DFT results

According to HSE06, AgPaO3 in Pnma has a theoretical band gap of 3.65 eV.
According to HSE06, Mo2OsAs7 in I4/mmm has a theoretical band gap of 1.10 eV.
According to HSE06, VAlY2O6 in No. 14 has a theoretical band gap of 2.87 eV.
At the DD-RSH-CAM with spin-orbit coupling level, WAlInO6 in No. 150 shows a theoretical band gap of 5.20 eV.
At the HSE06 level, V3Cr2Sc3Co4O16 in No. 1 shows a theoretical band gap of 2.76 eV.
According to r2SCAN, Nd12ScMg45 in R-3m (remark: 4f levels left out) has a theoretical band gap of 0.00 eV.
At the an optimally tuned hybrid with spin-orbit coupling level, tetragonal lithium indium oxide shows a theoretical band gap of 4.09 eV. When it is measured, the optical gap is 4.0 eV (from a Tauc plot, at an unstated temperature, by diffuse reflectance, on a powder).
According to r2SCAN, Rb3Cs in No. 194 has a theoretical band gap of 0.00 eV.
According to r2SCAN+rVV10, Ba2PdH4 in Pnma has a theoretical band gap of 1.86 eV.
According to r2SCAN, TiSc2O5 in No. 62 has a theoretical band gap of 3.66 eV.
At the HSE06 level, Cu23ZnAs7PoS32 in Cm shows a theoretical band gap of 1.18 eV.
According to HSE06, MnGe2O6 in P42/mnm has a theoretical band gap of 3.00 eV.